First-principles data

At the HSE06 hybrid DFT level, CaC2-type yttrium dicarbide (+2% isotropic strain within the (001) plane) shows a density of states within about 0.2 eV of the Fermi level of 0.228 states/eV per atom, a mean Fermi velocity of 10.48 10⁵ m/s, an energy relative to the unstrained cell of 8.433 meV/atom and a mean in-plane stress, positive in tension of 4.704 GPa.
At the DFT (PBEsol) level, rutile molybdenum(IV) oxide ([110]–[001] shear strain: +1.2%) (remark: without LO-TO splitting) shows a highest zone-center phonon of 618 cm-1. In the lab, MoO2 (monoclinic, P21/c) shows a highest zone-centre phonon of 740 cm⁻¹ (film, Raman spectroscopy).
According to MACE-MPA-0 (machine-learned potential), Pt5 Zn1 (space group C2/m) (remark: without LO-TO splitting) has a highest zone-center phonon of 184 cm-1.
At the r2SCAN meta-GGA level, Ga3AlAs4 (space group P-43m) (on the lattice of Ga3AlP4) shows a mean distance to the nearest neighbour of 2.362 Å and a mean distance from the As site to its 4 nearest neighbours of 2.363 Å.
At the HISS level, Mg2 Se5 Te1 Zn4 (space group P3m1) shows a calculated band gap of 2.0 eV.
At the r2SCAN meta-GGA level, Au4 Ga3 (space group I4/mmm) shows a formation energy of -0.1 eV/atom.
At the HSE06 hybrid DFT level, MgHfAs2 (space group C2/m) shows a density of states within about 0.4 eV of the Fermi level of 0.115 states/eV per atom.
At the PET-MAD-S 1.6 (machine-learned potential) level, BaGeSb (space group P-6m2) shows a lowest optical phonon at the zone centre (negative if imaginary) of -51.77 cm⁻¹.
According to r2SCAN+rVV10, GeClI (space group Pnma) has a volume of 30 Å³/atom.
At the HSE06 hybrid DFT level, Al5 Au1 La1 (space group P4/mmm) shows a density of states within about 0.2 eV of the Fermi level of 0.255 states/eV per atom.
At the HSE12 level, As1 Ga3 P2 (space group P3m1) shows a calculated band gap of 2.3 eV.
At the TM level, AlB2-type ZrB2 (space group P6/mmm) shows a density of states within about 0.4 eV of the Fermi level of 0.097 states/eV per atom.